## CaHgGe (P63/mmc, no. 194)
BEEF-vdW results
atomic volume: 25.9 Å^3/atom

## hexagonal-diamond Ge (P63/mmc), +1.5% biaxial strain in the (11-20) plane
DFT (r2SCAN) results
atomic volume: 23.4 Å^3/atom
lab value: unstrained Ge (Fd-3m): volume = 22.64 Å³/atom (298 K, diffraction)

## Li3AsSe4 (P-43m, no. 215)
DFT (LDA) results
heat of formation: -0.63 eV atom⁻¹

## ScInSi2 (P-3m1)
DFT (r2SCAN) results
D_calc: 4.507 g/cm3
mean nearest-neighbor separation: 2.624 Å
a: 4.170 Å
cell length c: 10.56 Å
average distance from the In site to its 4 nearest neighbors: 2.719 Å

## Ag2AlBiO4 (P2/m, no. 10)
DFT (PBEsol) results
remark: without LO-TO splitting
ω_max(Γ): 621 1/cm

## CaCdOS (P63mc, no. 186)
DFT (PBEsol) results
remark: without LO-TO splitting
ω_max(Γ): 539 1/cm

## Ta8Ru3In (P4/mmm, no. 123)
BEEF-vdW results
N(E) within ~0.4 eV of EF: 0.911 states/eV per atom

## PdCuSn (P4/nmm, no. 129)
MACE-MPA-0 (machine-learned potential) results
heat of formation: -0.26 eV atom⁻¹

## MnPd2Pt9 (P4/mmm, no. 123)
DFT (PBEsol) results
bulk elastic modulus: 260 GPa

## Ti5Mo4 (P-3m1), +1.2% biaxial strain in the (10-10) plane
DFT (r2SCAN) results
cell length c: 8.041 Å
D_calc: 7.086 g/cm3
mean nearest-neighbor separation: 2.548 Å
smallest first-neighbour distance of titanium: 2.538 Å
longest Ti bond length in the first coordination shell: 3.271 Å
out-of-plane strain normal to (10-10): -1.465 %

## MnAgGa2Te4 (I-42m, no. 121)
DFT (PBEsol) results
N(E) within ~0.2 eV of EF: 0.360 states/eV per atom
electron spin polarization in an energy window around EF: -72.53 %
Hill shear modulus: 10.88 GPa
E_Hill: 30.00 GPa
elastic tensor component C11: 54.41 GPa
elastic tensor component C12: 32.26 GPa

## MoAu4 (C2/m, no. 12), +1% biaxial strain in the (010) plane
DFT (r2SCAN) results
calculated energy band gap: 0.00 eV

## TiMoS3Se (R3m)
BEEF-vdW results
atomic volume: 20.8 Å^3/atom

## Ag7Pt (C2/m, no. 12)
hybrid DFT (HSE06) results
calculated energy band gap: 0.00 eV

## ordered YP0.2As0.8 (Immm, no. 71)
AM05 results
N(E) within ~0.2 eV of EF: 0.112 states/eV per atom

## PtNiGe2 (Pm, no. 6), +1.2% biaxial strain in the (100) plane
DFT (PBEsol) results
atomic volume: 14.9 Å^3/atom

## Na2MnSnSe4 (I-4, no. 82)
B1WC results
highest spin moment of any atom: 4.331 μ_B

## Eu3Bi2 (R-3c)
PBEsol+SOC results
N(E) within ~0.2 eV of EF: 2.799 states/eV per atom
highest spin moment of any atom: 6.592 μ_B
maximum absolute local orbital moment: 0.234 μ_B

## Co3Pt2PdNi6 (Pmm2, no. 25)
hybrid DFT (HSE06) results
N(E) within ~0.4 eV of EF: 0.314 states/eV per atom
electron spin polarization in an energy window around EF: -34.44 %
highest spin moment of any atom: 2.416 μ_B

## NaLaTi2O6 (P4/mmm)
revTPSS results
remark: doubtful
orientationally averaged effective hole mass (harmonic average): 1.200 m_0

## ordered Mg0.5Cd0.5GeO2 (Pmm2, no. 25)
r2SCAN+D3(BJ) results
remark: doubtful
me*: 1.22 m_0

## GaGe (F-43m, no. 216)
PET-OMat-S (machine-learned potential) results
elastic tensor component C11: 47.16 GPa
elastic tensor component C12: 46.78 GPa
elastic tensor component C44: -4.65 GPa

## C6H3F3 (C2/c, no. 15), at 1 GPa
r2SCAN+D3(BJ)-ATM results
remark: doubtful
orientationally averaged effective hole mass (harmonic average): 4.428 m_0

## Cs2NaRhF6 (Fm-3m)
DFT (r2SCAN) results
heat of formation: -2.66 eV atom⁻¹

## ordered In0.125Al0.875As0.875P0.125 (Cm, no. 8), at 8 GPa
hybrid DFT (HSE06) results
calculated Eg (direct): 1.940 eV

## ordered Al0.625Ga0.375P0.5As0.5 (Cm, no. 8)
PET-MAD-S 1.6 (machine-learned potential) results
heat of formation: -0.36 eV atom⁻¹

## YAl3O6 (R-3, no. 148)
WC results
me*: 0.43 m_0

## C8H4Cl2O2 (C2/c, no. 15)
DFT (LDA) results
calculated Eg (direct): 3.673 eV

## SnSi4C (P3m1, no. 156), -3% biaxial strain in the (0001) plane, other dimensions held
v2-sregTM results
N(E) within ~0.4 eV of EF: 0.245 states/eV per atom

## CaCuAuSn2 (P2/c, no. 13)
DFT (PBEsol) results
N(E) within ~0.4 eV of EF: 0.383 states/eV per atom

## CdPt2Al (P4/mmm)
SevenNet-l3i5 (machine-learned potential) results
elastic tensor component C44: 28.40 GPa
ν_VRH: 0.412
vL (polycrystal): 3.973 km/s
transverse elastic wave velocity in the polycrystal: 1.535 km/s
Debye temperature from elastic constants: 205.3 K

## RuPt2Ni2Ga5 (P4mm, no. 99), at 6 GPa
r2SCAN+rVV10 results
N(E) within ~0.2 eV of EF: 0.364 states/eV per atom